Simulation summary

Formula  Symmetry  experiment  Functional  Cell volume per atom [A^3/atom]
hexagonal MoS<sub>4</sub>Ta  P-6m2  -  DFT (r2SCAN)  19.7
orthorhombic B<sub>2</sub>Co<sub>2</sub>ReV  Pmn2<sub>1</sub>  -  DFT (r2SCAN)  9.5
elpasolite cesium silver antimony chloride  -  volume = 30.32 Å³/atom (213 K, diffraction)  DFT (r2SCAN)  30.7
rhombohedral Cl<sub>2</sub>CuLi  R-3m  -  DFT (r2SCAN)  20.8